1. GaN7Sc6 (Immm, orthorhombic): PBEsol longest Ga–neighbour distance in the first coordination sphere 2.233 angstrom
2. KLaO6Sn2 (P4/mmm, tetragonal), -1.5% uniaxial strain along [001]: PBEsol lattice parameter a 4.063 angstrom, unit-cell edge length c 8.053 angstrom, density 6.387 g/cm3, average nearest-neighbor distance 2.176 angstrom, shortest La–neighbor distance in the first coordination shell 2.677 angstrom, longest La–neighbour distance in the first coordination sphere 2.873 angstrom
3. HfO8Ti2Zr (P422, tetragonal): SevenNet-l3i5 (machine-learned potential) volume 10.7 Å^3/atom
4. In3Sc (Pm-3m, cubic), on the lattice of LaIn3: PBEsol average nearest-neighbor distance 3.327 angstrom, ⟨d⟩ from the Sc site to its 12 NNs 3.327 angstrom
5. As2BiMg3P (P-6m2, hexagonal), at 0.5 GPa: PET-OMAD-S+D3(BJ) (machine-learned potential) (remark: without LO-TO splitting) highest optical phonon frequency at Γ 430 cm⁻¹
6. ordered Ta0.5Nb0.5C (P-6m2, hexagonal), on the lattice of TaNbN2: PBEsol calculated band gap Eg 0.00 eV
7. O2Sr (I4/mmm, tetragonal), on the lattice of SrN2: PBE calculated band gap Eg 2.60 eV
8. Ga2O3 (C2/c, monoclinic), on the lattice of Ru2O3: HSE06+D3(BJ) calculated band gap Eg 3.23 eV; vs expt.: unstrained Ga2O3 (β, C2/m): band gap 4.6 eV
9. Fe3O10P2 (C2/m, monoclinic), +2% uniaxial strain along [100]: PBE DOS near EF (about ±0.4 eV) 0.317 states/eV per atom, spin polarization around the Fermi energy -31.71 %, largest on-site spin moment 3.895 μB, strain energy 1.099 meV per atom, applied uniaxial stress (σ > 0 for tension) 1.759 GPa
10. CdSeTeZn (Pm, monoclinic), +2% biaxial strain in the (001) plane: PBE hole eff. mass (directional harmonic avg.) 0.179 mₑ, strain energy 4.778 meV per atom, mean in-plane stress (negative in compression) 1.388 GPa
11. MnMoNi2 (P4/mmm, tetragonal): WC (remark: not the ground state; doubtful) average Fermi velocity 3.071 10⁵ m/s
12. C2SiTa (P3m1, trigonal), -1.2% uniaxial strain along [0001]: PBEsol volume 12.1 Å^3/atom
13. Cs2FI (R-3m, rhombohedral), at 3 GPa: PBE0@PBE calculated minimum direct energy gap 5.492 eV
14. MnZnTe2 (P-4m2): revPBE net magnetization 0.00 μB per atom
15. Au2In2O3S3 (C2, monoclinic): PBEsol formation energy from the elements -0.54 eV per atom
16. La5Sn3 (P63/mcm, hexagonal): PET-OMAD-S (machine-learned potential) (remark: doubtful: it relaxed to a cell whose proportions differ from the given one's by over 8%) volume 32.2 Å^3/atom
17. GeMg2O6Si (R3, rhombohedral): HSE06@PBE calculated band gap Eg 6.53 eV
18. Br4CoNi, nanosheet, +1.5% biaxial strain in its plane: LDA+U electron affinity χ 5.02 eV
19. stannite-type CuInSe4Zn2: LDA volume 22.7 Å^3/atom
20. N2SnZn (R3m, rhombohedral), +2.25% biaxial strain in the (11-20) plane: PBE strain energy 9.993 meV per atom, mean in-plane stress (negative in compression) 5.088 GPa
21. Mn3Co3Pt2 (P4mm), +2.4% uniaxial strain along [110]: PBE (remark: not the ground state) DOS near EF (about ±0.2 eV) 0.973 states/eV per atom, spin polarization around the Fermi energy -38.47 %, largest on-site spin moment 3.501 μB, strain energy 3.951 meV per atom, applied uniaxial stress (σ > 0 for tension) 3.201 GPa
22. ordered AlP0.4As0.6 (Cm, monoclinic), on the lattice of Ga5P2As3: PBEsol average nearest-neighbor distance 2.393 angstrom, ⟨d⟩ from the Al site to its 4 NNs 2.412 angstrom
23. Si2CGe (R3m), +1.5% uniaxial strain along [11-20]: GFN1-xTB (tight binding) calculated band gap Eg 0.00 eV
24. BiTe (P-3m1): PBE+D3(BJ) volume 33.5 Å^3/atom; vs expt.: volume 33.94 Å³/atom (diffraction)